First-principles data

| crystal | space group | system | method | remark | result | measured |
|---|---|---|---|---|---|---|
| BaTaBiO₆ | P312 | - | r²SCAN+D3(BJ)-ATM | - | electron band mass 0.51 m_e | - |
| Hf₂InGa | P4/mmm | - | WC | doubtful | mean Fermi velocity ⟨vF⟩ 4.270 10⁵ m/s | - |
| CuAgCd₂Ga₂Se₆ | P1 | - | PET-MAD-S 1.6 (machine-learned potential) | - | ΔHf -0.60 eV/atom | - |
| AgCNS | R3m | uniaxial [1-100] strain of +1% | GGA-PBEsol | - | min. optical phonon freq. at Γ (imag. as negative) 66.65 1/cm; average high-frequency dielectric constant 3.798; static refractive index n(0) averaged over directions 1.949 | - |
| RbLiZrF₆ | P312 | - | PBEsol+U | - | mean atomic volume 17.2 Å^3/atom | - |
| Ca₂HgSi | Fm-3m | - | HISS+SOC | - | incompressibility 44 GPa | - |
| Ti₂AlN MAX phase | - | (0001)-plane biaxial strain: +1% | r²SCAN | - | D(E) averaged from about 0.2 eV below to about 0.2 eV above EF 0.455 states/eV per atom; E_strain 2.755 meV/atom; ⟨σ∥⟩ (tension positive) 3.417 GPa | - |
| K2CaCdSb2 | P-4m2 | - | PET-MAD-S 1.6 (machine-learned potential) | - | mean atomic volume 34.7 Å^3/atom | - |
| CdIn2GeSbAs3 | Cm | -0.75% uniaxial strain along [010] | GGA-PBEsol | - | E_strain 0.333 meV/atom; uniaxial stress (+ tensile, − compressive) -0.479 GPa | - |
| GaAl₃N₃As | P3m1 | (0001)-plane biaxial strain: -2.4% | r²SCAN | doubtful | E_strain 12.06 meV/atom | - |
| AgZn₂GaTe₄ | I-42m | - | HSE | - | electron band mass 0.11 m_e | - |
| Ti₃Ru | P4/mmm | - | BEEF-vdW | - | calculated band gap Eg 0.00 eV | - |
| trigonal BaSi₂ | P-3m1 | (0001)-plane biaxial strain: -0.75% | HSE | - | mean atomic volume 25.1 Å^3/atom | unstrained BaSi2 (P-3m1): volume = 25.20 Å³/atom (diffraction) |
| Ca2AuSi | Fm-3m | - | PET-OMAD-S (machine-learned potential) | - | mean atomic volume 22.4 Å^3/atom | - |
| MgAlGaSnAs₄ | I-4 | pressurized to 4 GPa | HSE | - | unit-cell parameter a 5.743 Å; c-axis length 11.54 Å; mass per unit volume 4.706 g/cc; avg. NN distance rNN 2.463 Å; d_min(Sn–first shell) 2.566 Å; longest Sn–X distance (X = first-shell neighbor) 2.566 Å | - |
| AlBiSe₂ | C2/c | using the AlBiS₂ cell parameters | r²SCAN | - | avg. NN distance rNN 2.516 Å; mean Se-site bond distance (CN = 3) 2.448 Å | - |
| MgTiCu₂ | P4/mmm | - | LDA | - | mean atomic volume 14.1 Å^3/atom | - |
| Zn₃Ag | P-6m2 | - | GGA-PBEsol | doubtful | D(E) averaged from about 0.2 eV below to about 0.2 eV above EF 0.208 states/eV per atom; mean Fermi velocity ⟨vF⟩ 11.92 10⁵ m/s | - |
| HfZrAuZn | P4mm | - | LDA | doubtful: it includes the strain energy of another functional's geometry | ΔHf -0.36 eV/atom | - |
| ScZrRuRh | F-43m | - | PET-OMat-S (machine-learned potential) | - | arithmetic mean of the Voigt and Reuss shear moduli 62.85 GPa; modulus of elasticity (Hill average) 166.0 GPa; C11 248.0 GPa; C12 107.4 GPa; C44 58.30 GPa; Poisson's ratio νH in the Hill approximation 0.321 | - |
| Ta₂Si | P-3m1 | (10-10)-plane biaxial strain: -2% | GGA-PBEsol | - | mean atomic volume 17.0 Å^3/atom | - |
| Pb₂Cd₂S₃Te | Pm | uniaxial [010] strain of +4.5% | GGA-PBEsol | - | E_strain 5.999 meV/atom; uniaxial stress (+ tensile, − compressive) 1.433 GPa | - |
| NaTaN₂ | I-42d | - | r²SCAN | - | electron band mass 0.71 m_e | - |
| BaMgAl | I4/mmm | uniaxial [110] strain of +1% | GGA-PBEsol | without LO-TO splitting | highest phonon wavenumber at q = 0 (without LO–TO splitting) 292 1/cm | - |